Computed values

Q: What does PBE0@PBE give for monoclinic SnGeSi<sub>2</sub>O<sub>8</sub> (No. 5) (+2% (010) biaxial strain, out-of-plane dimension fixed)?
A: The calculated direct gap E<sub>g</sub>,dir is 6.127 eV.

Task: estimate the vdW-DF2 result for Si (Ia-3) (remark: doubtful).
Answer: elastic Debye temperature θ<sub>D</sub> 642.2 K
Measurements on it find a Debye temperature of 517 K (polycrystal, calorimetric, low-temperature heat capacity).

Task: estimate the PBEsol result for trigonal Co<sub>6</sub>Ir (No. 164).
Answer: density of states N(E) averaged over approximately E<sub>F</sub> ± 0.4 eV 1.077 states/eV per atom, spin polarisation in the vicinity of the Fermi level -29.30 % and largest atomic spin magnetic moment 1.620 μ_B

Task: estimate the PBEsol result for stannite-type CZGS.
Answer: conduction-band effective mass 0.10 mₑ

Q: What does r²SCAN give for monoclinic TiNb<sub>2</sub>TaO<sub>8</sub> (No. 6) (+1.6% (010) biaxial strain, out-of-plane dimension fixed)?
A: The density of states N(E) averaged over approximately E<sub>F</sub> ± 0.4 eV is 0.475 states/eV per atom, the elastic strain energy is 8.024 meV atom⁻¹ and the average of the two in-plane principal stresses (tension taken as positive) is 7.211 GPa.

Task: estimate the Tersoff (force field) result for 4H-silicon carbide ((0001) biaxial strain, ε = -1.2%).
Answer: cell volume per atom 10.1 Å³/atom
As measured, unstrained SiC (R3m) has a volume of 10.36 Å³/atom (diffraction).

Q: What does r²SCAN give for cubic tetranickel nitride (No. 221)?
A: The cell volume per atom is 10.1 Å³/atom.

Q: What does PBEsol give for tetragonal MoWO<sub>5</sub> (No. 107)?
A: The E<sub>f</sub> is -1.92 eV/atom.

Q: What does PET-OMat-S (machine-learned potential) give for orthorhombic Ru<sub>7</sub>Co (No. 47)?
A: The Voigt–Reuss–Hill shear modulus is 160.5 GPa and the polycrystalline Young's modulus (Hill) is 402.0 GPa.

Q: What does PBE give for CoPd (P-6m2) (on the lattice of CoCu)?
A: The average nearest-neighbor distance is 2.499 angstrom and the avg. NN distance at the Pd site (12 neighbors) is 2.535 angstrom.

Q: What does PBE give for orthorhombic LaCo<sub>2</sub>Al<sub>3</sub> (No. 63)?
A: The E<sub>f</sub> is -0.50 eV/atom.

Q: What does PBE give for La3Ni8B4C2 (Fmmm)?
A: The cell volume per atom is 12.1 Å³/atom.

Q: What does PBE give for SrCaO2 (R-3m) (at 4 GPa) (remark: without LO-TO splitting)?
A: The ω<sub>max</sub>(Γ) is 455 cm-1.

Q: What does vdW-DF give for rhombohedral Bi (R-3m) (-1.5% biaxial strain in the (0001) plane)?
A: The calculated band gap E<sub>g</sub> is 0.00 eV.
When unstrained Bi (R-3m) is measured, the smallest direct gap is 0.01 eV (0 K, L-point gap of a semimetal, indirect band overlap).

Task: estimate the PET-OMat-S (machine-learned potential) result for rhombohedral FePtNi<sub>2</sub> (No. 166) (remark: without LO-TO splitting).
Answer: ω<sub>max</sub>(Γ) 292 cm-1

Task: estimate the LAK result for YScGaN3 (P3m1).
Answer: calculated band gap E<sub>g</sub> 1.41 eV